Calculations on CsCl-type CsBr (Pm-3m) ((110)-plane biaxial strain: -1.2%) with WC yield a theoretical band gap of 4.5 eV. In experiments on unstrained CsBr (Pm-3m), the band gap is 7.3 eV. With r²SCAN, we obtain for Pd a density of states within about 0.2 eV of the Fermi level of 2.071 states/eV per atom, a mean Fermi velocity of 2.922 10⁵ m/s, a shear modulus (Hill average) of 42.44 GPa, a Young's modulus (Hill average) of 118.4 GPa, an elastic constant C11 of 218.6 GPa and an elastic constant C12 of 173.6 GPa. In experiments on it, the shear modulus is 46.15 GPa (cubic, 298 K), the Young's modulus is 117 GPa (99.5% purity), the C11 is 224.5 GPa (single crystal) and the C12 is 173.5 GPa (single crystal). Calculations on In2CaSi2 (P4mm) with GGA-PBEsol yield a lowest optical phonon at the zone centre (negative if imaginary) of 43.69 cm⁻¹. With RPBE, we obtain for Al3InP4 (P-43m) (on the lattice of InGa3P4) a theoretical band gap of 1.8 eV. With DFT-LDA, we obtain for ZnPb3S2Se2 (P3m1) a hole mass (harmonic mean over directions) of 0.547 m_e. Calculations on Cs2CuInI6 (Fm-3m) with GGA-PBEsol (remark: doubtful: it includes the strain energy of another functional's geometry) yield an energy of formation of -1.0 eV/atom. With DFT-LDA, we obtain for AgFe3 (Pm-3m) (remark: doubtful) a mean Fermi velocity of 2.715 10⁵ m/s. Calculations on half-Heusler PtHfGe with HSE yield a theoretical band gap of 1.6 eV. With SCAN, we obtain for Bi2GaTl (P4/mmm) a volume of 29 Å³/atom. Calculations on TaNbC2 (P-6m2) (+2.4% biaxial strain in the (11-20) plane) with GGA-PBE yield a lattice constant a of 3.101 Å, a lattice constant c of 5.890 Å, a density of 10.29 g/cm³, a mean distance to the nearest neighbour of 2.295 Å, a shortest distance from C to its first shell of neighbours of 2.292 Å and a longest distance from C to its first shell of neighbours of 2.325 Å. With GGA-PBEsol, we obtain for zinc-blende AlP a volume of 20 Å³/atom. With GGA-PBEsol, we obtain for AlAgO2 (R-3m) a volume of 10 Å³/atom. In the lab, AlAgO2 (P63/mmc) shows a volume of 11.09 Å³/atom (diffraction).